Simulation summary

* ScSbO4 (space group I-4, #82): GGA-PBEsol lowest zone-center optical phonon frequency (negative if imaginary) 58.91 1/cm, mean high-frequency relative permittivity 2.434, directionally averaged long-wavelength refractive index 1.560, birefringence (ne − no) 0.004
* Zr3W3Sb2 (space group R32): PET-MAD-S 1.6 (machine-learned potential) (remark: without LO-TO splitting) top zone-centre optical mode 236 1/cm
* 1T-HfS2 (space group P-3m1, #164), biaxial ε∥ = +0.8%, (0001) plane: PBE+D3(BJ) (remark: without LO-TO splitting) top zone-centre optical mode 329 1/cm [experiment: unstrained HfS2 (1T, P-3m1): highest zone-centre phonon = 337.4 cm⁻¹ (single crystal, 300 K, Raman scattering)]
* 4H-ZnS (space group P63mc, #186), starting from the P63mc structure: B3LYP calculated direct gap Eg,dir 3.805 eV [experiment: band gap = 3.85 eV (4H)]
* Cr3Ru3P2 (space group Pm): GGA-PBEsol unit-cell edge length a 4.840 Å, unit cell dimension b 2.814 Å, c 7.287 Å, ρ 8.719 g/cm3, mean NN distance 2.329 Å, conventional unit-cell parameter β 90.48 °
* NiF2, sheet: GGA-PBE net spin moment 0.67 Bohr magnetons per atom
* Ti10Ge5Si (space group Amm2, #38): PET-OMAD-S (machine-learned potential) Voigt–Reuss–Hill shear modulus 71.34 GPa, Hill-averaged Young's modulus 180.9 GPa, isotropic Poisson ratio (VRH) 0.268, vL (polycrystal) 6.228 km/s, isotropic aggregate VS 3.506 km/s, elastic Debye temperature θD 465.2 K
* LiPb (space group P-6m2): GGA-PBEsol lowest zone-center optical phonon frequency (negative if imaginary) 176.5 1/cm
* GaAlNSb (space group R3m, #160), at 2 gigapascals: PBE+D3(BJ) (V − V0)/V0 -2.925 %
* ScInN2 (space group Cmmm, #65): GGA-PBEsol lowest zone-center optical phonon frequency (negative if imaginary) 114.8 1/cm
* PtCo3GeSi3 (space group Pm): r2SCAN meta-GGA average volume per atom 12.7 Å^3/atom
* SrAl2ZrO6 (space group R32), at 12 GPa: HSE06 hybrid DFT calculated VBM–CBM gap 5.14 eV